First-principles data

Crystal; Space group; Case; Functional; Remark; Calculated energy band gap [eV]; expt.
tantalum(IV) carbide (11-20); P63mc, No. 186; film 8.6 angstroms in thickness; GGA-PBE; -; 0.00; -
corundum-type diindium trioxide (0001); R-3c, No. 167; film 9.7 angstroms in thickness; PBE0@PBE; -; 3.52; bulk In2O3 (corundum type, R-3c): band gap = 3.0 eV (approximate)
c-boron nitride; -; -; GFN1-xTB (tight binding); -; 9.76; band gap = 6.4 eV (zincblende, 300 K, indirect)
FeO; P42/mmc; (101) surface, 9.9 Å film; GGA-PBEsol; not the ground state; 0.00; -
SrZn2Ag (110); P4/mmm, No. 123; film 9.7 angstroms in thickness; RPBE; -; 0.00; -
In3Al2PAs4; R3m, No. 160; -; GGA-PBEsol; -; 0.19; -
SrF2; Pnma; (001) surface, 11.1 Å film; PBE0@PBE; -; 8.82; -
L12 TiZn3; Pm-3m; (111) surface, 6.7 Å film; LDA; -; 0.00; -
Nb2W2Mo; C2/m, No. 12; -; GGA-PBEsol; -; 0.00; -
rocksalt zirconium(III) nitride (110); Fm-3m, No. 225; film 6.5 angstroms in thickness; LDA (VWN); -; 0.00; bulk ZrN (NaCl type, Fm-3m): band gap = 0 eV (a metal, no gap)
Ga2TeSe; P3m1, No. 156; -; HSE06@PBE; -; 0.74; GaTe0.5Se0.5 (alloy, monoclinic, C2/m): band gap = 1.8 eV (nanostructure, photoluminescence)
zincblende cadmium(II) selenide; -; -; PBE0; -; 2.04; band gap = 1.7 eV (sphalerite, 300 K, direct)